Simulation summary

Au3In4Sn2 (P-3m1), P-3m1 order with 67% unlike pairs / TPSS / formation energy: -0.16 eV/atom
Sb2FeGaO6 (R3), -1% biaxial strain in the (0001) plane / DFT-PBEsol / strain normal to the (0001) plane: 0.316 %
FeZrPTe2, sheet / WC (remark: doubtful) / work function: 4.78 eV
tetragonal Ba4CaSn5O15 (P4/mmm) / LAK / calculated band gap: 2.11 eV
CsW2O6 (Fd-3m), -4.5% biaxial strain in the (001) plane / DFT-PBEsol / density of states within about 0.4 eV of the Fermi level: 0.480 states/eV per atom / energy relative to the unstrained cell: 51.99 meV/atom / mean in-plane stress, positive in tension: -12.24 GPa
monoclinic In4Ga2P3As3 (Cm) / DFT (r2SCAN) / calculated smallest direct gap: 0.634 eV
rhombohedral Mg2ZrGeO6 (R3) / DFT-PBE / bulk modulus: 149 GPa
trigonal Al6PAs3Sb2 (P3m1) / MACE-MPA-0 (machine-learned potential) / bulk modulus: 69 GPa
IrO2 (P42/mnm), -4.5% biaxial strain in the (001) plane / DFT-PBE / lattice constant a: 4.336 Å / lattice constant c: 3.278 Å / density: 12.08 g/cm³ / mean distance to the nearest neighbour: 1.923 Å / shortest distance from Ir to its first shell of neighbours: 1.923 Å / longest distance from Ir to its first shell of neighbours: 1.998 Å [experiment: unstrained IrO2 (rutile, P42/mnm): a = 4.499, c = 3.146 Å; unstrained IrO2 (tetragonal, P42/mnm): density 11.66 g/cm³]
monoclinic Ag2CuSn (Pm) / revPBE+D3(BJ) / density of states within about 0.2 eV of the Fermi level: 0.284 states/eV per atom
Ti2GeO6 (C222), -1.2% uniaxial strain along [100] / DFT-PBEsol / energy relative to the unstrained cell: 0.491 meV/atom / uniaxial stress, positive in tension: -0.607 GPa
CoPt2NiGe4 (Pm) / DFT (LDA) (remark: doubtful: it includes the strain energy of another functional's geometry) / formation energy: -0.44 eV/atom
W4S3Se5 (P3m1), -1% biaxial strain in the (0001) plane / HSE06@PBE / calculated band gap: 1.34 eV
monoclinic Ta2Nb2AsP3 (Cm), under biaxial strain of -1.2% in the (010) plane / PET-MAD-S 1.6 (machine-learned potential) / volume: 16.0 Å³/atom
monoclinic NbTi5C2N2 (C2), under biaxial strain of -1% in the (001) plane / DFT (r2SCAN) / volume: 11.6 Å³/atom
tetragonal Pb2RuNbO6 (P4/mcc) / MACE-MPA-0 (machine-learned potential) / formation energy: -1.65 eV/atom
PbSnF4 (C2221), +2% biaxial strain in the (010) plane / DFT (r2SCAN) / longest distance from Sn to its first shell of neighbours: 2.301 Å / strain normal to the (010) plane: -0.317 %
cubic PbTiO3, initial space group: Pm-3m / DFT (LDA) / bulk modulus: 207 GPa [experiment: PbTiO3 (tetragonal perovskite, P4mm): bulk modulus 82.4 GPa (powder, 298 K, Birch-Murnaghan fit, K0' fixed at 4, diamond-anvil X-ray diffraction)]
orthorhombic TaWCr2P4 (Amm2), 9 GPa / DFT (r2SCAN) / lattice constant a: 3.113 Å / lattice constant b: 6.219 Å / lattice constant c: 10.88 Å / density: 9.342 g/cm³ / mean distance to the nearest neighbour: 2.345 Å / shortest distance from Cr to its first shell of neighbours: 2.306 Å
orthorhombic Se (Pmma) / vdW-DF-cx (remark: doubtful: it relaxed to a cell whose proportions differ from the given one's by over 8%) / density of states within about 0.2 eV of the Fermi level: 0.469 states/eV per atom / mean Fermi velocity: 12.67 10⁵ m/s
tetragonal La2MnHfO6 (P4/mmm) / DFT-PBEsol / magnetic moment: 0.26 μB/atom
monoclinic MgZnSi2O6 (Cm) / rigid-ion Morse (force field) / shear modulus (Hill average): 81.80 GPa / Young's modulus (Hill average): 206.4 GPa / Poisson's ratio (Hill average): 0.261 / longitudinal speed of sound in a polycrystal: 7.955 km/s / transverse speed of sound in a polycrystal: 4.522 km/s / elastic Debye temperature: 693.8 K
Fe2PtCo (I4/mmm) / PET-OMat-S (machine-learned potential) / elastic constant C44: 201.7 GPa / Poisson's ratio (Hill average): 0.171 / longitudinal speed of sound in a polycrystal: 4.951 km/s / transverse speed of sound in a polycrystal: 3.119 km/s / elastic Debye temperature: 450.9 K
Mg3ZnO4 (Pm-3m), at 20 GPa / DFT (r2SCAN) / lowest optical phonon at the zone centre (negative if imaginary): 208.6 cm⁻¹ / mean electronic relative permittivity: 3.326
ilmenite-type AgSbO3 / DFT (r2SCAN) / volume: 13.8 Å³/atom [experiment: AgSbO3 (Fd-3m): volume 13.44 Å³/atom (298 K, diffraction)]
TiNbAl6 (C2/m), -1% biaxial strain in the (100) plane / WC / density of states within about 0.2 eV of the Fermi level: 0.305 states/eV per atom
orthorhombic HfSnGe2O8 (Cmm2) / MACE-MPA-0+D3(BJ) (machine-learned potential) / shear modulus (Hill average): 102.7 GPa / Young's modulus (Hill average): 262.1 GPa / Poisson's ratio (Hill average): 0.276 / longitudinal speed of sound in a polycrystal: 6.780 km/s / transverse speed of sound in a polycrystal: 3.773 km/s / elastic Debye temperature: 563.5 K
rhombohedral NaAgClBr (R3m), under biaxial strain of +1.5% in the (0001) plane / DFT-PBEsol (remark: without LO-TO splitting) / highest zone-center phonon: 163 cm-1
orthorhombic WMo3S8 (Imm2), under biaxial strain of +3% in the (010) plane / PBE+D3(BJ) / longest distance from Mo to its first shell of neighbours: 2.431 Å / strain normal to the (010) plane: -0.955 %
orthorhombic MgCdZn2O4 (Pmm2) / DFT (LDA) / calculated smallest direct gap: 0.766 eV
BSb (P-6m2) / rev-vdW-DF2 (remark: without LO-TO splitting) / highest zone-center phonon: 715 cm-1
orthorhombic MgCdZnO3 (Imm2), uniaxially strained by +3% along [100] / DFT-PBE / volume: 13.8 Å³/atom